DFT results

r2SCAN meta-GGA gives Hf6MnOs5 intermetallic (Immm, No. 71) a D_calc of 17.07 g/cc, a signed distance to the hull of all other phases (positive above) of 11 meV/atom, a cohesive energy per atom of 7.49 eV/atom and a total DOS at the Fermi energy of 0.23 per eV per atom.

r2SCAN+rVV10 predicts that Rb4Sn2Te7 (rubidium tin telluride) (C2/c, No. 15) has a net magnetic moment μ of 0.0 Bohr magnetons per atom.

r2SCAN meta-GGA gives Cu4Al20TeS31 (R3m, No. 160) a r2SCAN electronic dielectric constant of 6.25.

HSE06 hybrid DFT predicts that uranyl sulphate (C2/m, No. 12) has a theoretical minimum vertical gap between the valence and conduction bands of 4.77 eV.

r2SCAN+rVV10 predicts that SiC3 (I-42d, No. 122) has a D_calc of 3.38 g/cc, a signed distance to the hull of all other phases (positive above) of 470 meV/atom and a cohesive energy per atom of 6.68 eV/atom.

r2SCAN meta-GGA predicts that LiFeB4 (lithium iron boride) (Pbam, No. 55) (non-spin-polarized) has an incompressibility of 193 GPa.

r2SCAN meta-GGA predicts that the point defect Va_V[0] in Gd4VO4Se4 (C2/m, No. 12) (V-rich limit) has an energy of formation of 6.3 eV.

r2SCAN meta-GGA gives LuSc2WRu4 (Fd-3m) an average volume per atom of 16 Å^3/atom.

r2SCAN meta-GGA gives Ba5SrMg2Si4O16 (P2/c, No. 13) a ΔEf of -3.2 eV/atom.

r2SCAN meta-GGA gives MnPt4 intermetallic (P2/m, No. 10) a ΔEf of -0.4 eV/atom.

r2SCAN meta-GGA gives MgGe3O7 (P-1, No. 2) a shear modulus of 107 GPa and a tensile modulus of 274 GPa.

r2SCAN+rVV10 gives LaGaSb2 (lanthanum gallium antimonide) (Cmcm, No. 63) a net magnetic moment μ of 0.0 Bohr magnetons per atom.

r2SCAN meta-GGA gives Rh2Pd2HgGa3 intermetallic (P4/mmm, No. 123) a D_calc of 11.63 g/cc, a signed distance to the hull of all other phases (positive above) of 21 meV/atom, a cohesive energy per atom of 4.09 eV/atom and a total DOS at the Fermi energy of 0.35 per eV per atom.

r2SCAN meta-GGA predicts that Ru2Pt intermetallic (R-3m, No. 166) has an average volume per atom of 14 Å^3/atom.

r2SCAN meta-GGA predicts that KRu4Rh4Ga6Bi2 (P4/mmm) has an incompressibility of 66 GPa.

band alignment in G0W0 (on r2SCAN's bands) gives the (110) surface plane of AlGe2AsO8 (C2/c, No. 15) an E_vac − E_VBM at the G0W0 level of 9.88 eV and an electron affinity χ of the lowest-energy surface from G_0W_0 of 4.97 eV.

r2SCAN meta-GGA gives TlCrGeSeS3 (P2_1/m, No. 11) a ΔEf of -0.6 eV/atom.

r2SCAN meta-GGA predicts that K4Be3O5 (C2/c) has an average volume per atom of 15 Å^3/atom.

r2SCAN meta-GGA gives RePt7 intermetallic (Fm-3m, No. 225) a net magnetic moment μ of 0.3 Bohr magnetons per atom.

r2SCAN meta-GGA predicts that NdZnPO (R-3m) (remark: 4f moments left out) has a net magnetic moment μ of 0.0 Bohr magnetons per atom. When it is measured, the saturation moment per atom is 0.42 μB (trigonal rhombohedral bilayer triangular lattice, single crystal, in a saturating field, magnetization).

DFT (PBEsol) predicts that the (112) surface plane of ZrPt5Al intermetallic (P4/mmm, No. 123) has a work function φ of 5.1 eV.

r2SCAN meta-GGA gives KGaW6Te6 (potassium gallium tungsten telluride) (P-6, No. 174) an average surface energy γ_avg of the Wulff particle of 0.16 J m⁻², a surface area fraction of the dominant form on the equilibrium crystal shape of 93 %, a flatness of the Wulff polyhedron of 1, an elongation of the crystal's equilibrium form of 8.46, a sphericity Ψ of the equilibrium particle shape of 0.61 and an E_form (5 nm NP) of -0.157 eV/atom.

r2SCAN meta-GGA predicts that the (10-10) surface plane of Hf5Ge3 (hafnium germanide) (P6_3/mcm, No. 193) has a specific surface energy of 1.9 J m⁻².

RPBE gives the (10-11) surface plane of LiMgNiZn3 intermetallic (R3m, No. 160) (remark: on the NiZn2 side of (10−11), next to Ni) a dissociation barrier of adsorbed H2 (RPBE) of 0.16 eV, a RPBE transition-state energy for H2 dissociation of 0.11 eV and a RPBE dissociative adsorption energy of H2 (adjacent fragments) of -0.04 eV.

r2SCAN+rVV10 predicts that the (11-20) surface plane of Ba3Ca2As3 (barium calcium arsenide) (P6_3/mcm, No. 193) has a specific surface energy of 0.6 J m⁻².

r2SCAN meta-GGA gives Mn3Fe3Ga2 (Pmmm) a theoretical energy gap of 0.0 eV.

r2SCAN meta-GGA predicts that the (212) surface plane of Pt2CuIn intermetallic (P4/mmm, No. 123) has a specific surface energy of 1.5 J m⁻².

r2SCAN+rVV10 gives IrOsSbTeS2 (P2_1, No. 4) a shear modulus of 106 GPa and a tensile modulus of 261 GPa.

HSE06 hybrid DFT predicts that marcasite iron disulphide (Pnnm, No. 58) has a theoretical energy gap of 2.2 eV.

r2SCAN+rVV10 gives digallium trisulfide (Cmc2_1, No. 36) a minimum CB to CB+1 separation ΔE_min around the CBM of 0.14 eV, an electron effective mass in the lightest direction of 0.30 m0, an effective electron mass mn* in the direction of largest mass of 0.57 m0, an absolute CBM offset between spin channels of 0.00 eV, a CB to CB+1 separation ΔE at the CBM k-point of 0.20 eV and a closest approach in energy of the top valence band to the next lower band around the VBM of 0.06 eV.

r2SCAN+rVV10 gives Nb2Se (niobium selenide) (P4/ncc, No. 130) a sliding energy barrier of 0.64 meV/Å^2 and a sliding barrier ΔE_slide (larger value if there are two inequivalent gaps) of 0.64 meV/Å^2.

r2SCAN meta-GGA predicts that Ti4P2N3 (P6_3/mmc, No. 194) has an average volume per atom of 11 Å^3/atom.